First-principles data

| Crystal | Symmetry | Case | Theory | Result | experiment |
|---|---|---|---|---|---|
| InGa3Al2N6 | P-4m2, tetragonal | - | HSE06 | calculated widest DOS gap near the Fermi level EF 2.701 eV; calculated HOMO-LUMO energy gap ΔEHL 2.701 eV | - |
| Mg5ZnO6 | C2/m, monoclinic | V(O)⁰ center (next to 5 Mg and 1 Zn), cell size N_atoms = 36 | r2SCAN0 | calculated widest DOS gap near the Fermi level EF 4.813 eV; calculated HOMO-LUMO energy gap ΔEHL 4.813 eV | - |
| ilmenite-type LiNbO3 | R-3 | - | HSE06@PBE | calculated widest DOS gap near the Fermi level EF 5.867 eV; calculated HOMO-LUMO energy gap ΔEHL 5.867 eV | LiNbO3 (R3c): optical gap = 3.85 eV (optical absorption) |
| ordered MoTe0.75S1.25 | P1, triclinic | Te(S)⁰ center (site 5 of 5), cell size N_atoms = 24 | HSE06@PBE | calculated widest DOS gap near the Fermi level EF 1.145 eV; calculated HOMO-LUMO energy gap ΔEHL 1.145 eV | - |
| wurtzite AlN | P6_3mc, hexagonal | H(i)⁰ center, cell size N_atoms = 48 | HSE06@PBE | calculated widest DOS gap near the Fermi level EF 2.474 eV; calculated HOMO-LUMO energy gap ΔEHL 2.175 eV; M_tot per cell 1 μB; maximum local spin moment 0.187 μB | undoped AlN (wurtzite, P63mc): band gap = 6.2 eV (298 K) |
| alpha-Si3N4 | P31c, trigonal | S(N) center (site 4 of 4), 1-in-16 replacement | HSE06 | calculated widest DOS gap near the Fermi level EF 5.170 eV; calculated HOMO-LUMO energy gap ΔEHL 0.000 eV | undoped Si3N4 (P31c): optical gap = 5.6 eV (powder, diffuse reflectance edge) |
| ordered Zr0.25Ti0.75O2 | C222, orthorhombic | H(i)⁰ center, cell size N_atoms = 36 | PBEsol | calculated widest DOS gap near the Fermi level EF 2.537 eV; calculated HOMO-LUMO energy gap ΔEHL 0.000 eV | - |
| ordered Sc0.625Al0.375N | P-6m2, hexagonal | - | PBEsol | calculated widest DOS gap near the Fermi level EF 1.208 eV; calculated HOMO-LUMO energy gap ΔEHL 1.208 eV | - |
| MgGeP2 | I-42d | Bi substituting for Ge, 1 in 8 | BLYP | calculated widest DOS gap near the Fermi level EF 0.604 eV; calculated HOMO-LUMO energy gap ΔEHL 0.000 eV | undoped MgGeP2 (sphalerite, F-43m): band gap = 2.0 eV |
| Mg2Cd3ZnTe6 | P2, monoclinic | Bi(Cd) center (site 1 of 2), 1-in-6 replacement | HSE03 | calculated widest DOS gap near the Fermi level EF 0.895 eV; calculated HOMO-LUMO energy gap ΔEHL 0.180 eV; maximum local spin moment 0.317 μB | - |
| CuPt-type In0.5Ga0.5As | - | In(Ga)⁰ center, cell size N_atoms = 28 | HSE06 | calculated widest DOS gap near the Fermi level EF 0.707 eV; calculated HOMO-LUMO energy gap ΔEHL 0.707 eV | undoped In0.5Ga0.5As (alloy, F-43m): band gap = 0.81 eV |
| Hf3S5Se | P3m1, trigonal | - | MS2 | calculated widest DOS gap near the Fermi level EF 0.655 eV; calculated HOMO-LUMO energy gap ΔEHL 0.655 eV | Hf3S5Se (alloy, P-3m1): band gap = 1.73 eV (300 K, optical absorption edge) |
| ordered Hf0.75Zr0.25O2 | Amm2, orthorhombic | V(O)⁰ center (site 3 of 6), cell size N_atoms = 24 | HSE06@PBE | calculated widest DOS gap near the Fermi level EF 3.488 eV; calculated HOMO-LUMO energy gap ΔEHL 2.216 eV | - |
| ordered Hg0.5Mg0.5Se | P3m1, trigonal | Sb(Mg) center, 1-in-9 replacement | WC | calculated widest DOS gap near the Fermi level EF 0.269 eV; calculated HOMO-LUMO energy gap ΔEHL 0.000 eV | - |
| SiO2 | C2, monoclinic | B(Si) center (site 1 of 3), 1-in-8 replacement | WC | calculated widest DOS gap near the Fermi level EF 5.882 eV; calculated HOMO-LUMO energy gap ΔEHL 0.459 eV | undoped SiO2 (amorphous, fused silica): band gap = 9.0 eV (298 K) |
| Sn3SiO8 | Cmmm | - | HSE06+D3(BJ) | calculated widest DOS gap near the Fermi level EF 2.783 eV; calculated HOMO-LUMO energy gap ΔEHL 2.783 eV | - |